First-principles data

1. rutile hafnium(IV) oxide (P4_2/mnm, tetragonal): HSE06@PBE calculated band gap 5.85 eV; vs experiment: HfO2 (monoclinic, P21/c): band gap 5.31 eV (powder, 300 K, diffuse reflectance)
2. NbW3Se6Te2 (Pm, monoclinic): r2SCAN (remark: doubtful: it includes the strain energy of another functional's geometry) E_form -0.55 eV/atom
3. ordered SnS1.5Se0.5 (Imm2, orthorhombic), -1.2% uniaxial strain parallel to [100]: PET-OMAD-S (machine-learned potential) average volume per atom 23.5 Å^3/atom
4. Li2TaNbO6 (R-3, rhombohedral): PBE cell parameter a 5.208 angstrom, c-axis lattice parameter 13.85 angstrom, crystal density 5.875 g cm⁻³, average nearest-neighbor distance ⟨d_NN⟩ 1.998 angstrom, shortest Ta–neighbor distance in the first coordination shell 1.999 angstrom, first-shell Ta bond distance (max.) 1.999 angstrom
5. AgCu2Al (R3m, rhombohedral), at a pressure of 4.5 GPa: PBEsol electronic density of states near the Fermi level (within about 0.2 eV) 0.265 states/eV per atom
6. ZrTaGe2Si2 (C2, monoclinic): r2SCAN electronic density of states near the Fermi level (within about 0.2 eV) 0.239 states/eV per atom
7. TiRuAl2 (Fm-3m, cubic), at a pressure of 4.5 GPa: PBEsol average volume per atom 14.0 Å^3/atom
8. PbCd5S2Se4 (Cm, monoclinic), ε = +1.5% along [010], all other strain components zero: r2SCAN average nearest-neighbor distance ⟨d_NN⟩ 2.632 angstrom, shortest Cd–neighbor distance in the first coordination shell 2.536 angstrom, first-shell Cd bond distance (max.) 2.721 angstrom
9. cubic BaSnO3 (Pm-3m): revPBE calculated direct gap E_g,dir 1.460 eV; vs experiment: smallest direct gap 3.1 eV (cubic perovskite, single crystal, optical transmission)
10. ordered AlSe0.75S0.25 (Cm, monoclinic), keeping the Ga4Se3S lattice: HSE06@PBE calculated band gap 1.76 eV
11. GeTi3O8 (P2/m): r2SCAN direction-averaged hole mass m_h (harmonic mean) 1.931 m₀
12. Sb2SeTe2, sheet, +3% biaxial strain in its plane: LDA strain-induced change in total energy 13.32 meV atom⁻¹, average in-plane stress (tensile positive) 2.290 N/m